C6H6AgClO4 (space group Cmcm) by r²SCAN+rVV10 => atomic volume 9.8 Å³ per atom [measured: volume 10.44 Å³/atom (158 K, diffraction)]
Rb₂TiOs₃O₁₂ (space group No. 5) by DFT-r2SCAN => me*[001] 1.0 m0, me* along b 1.9 m0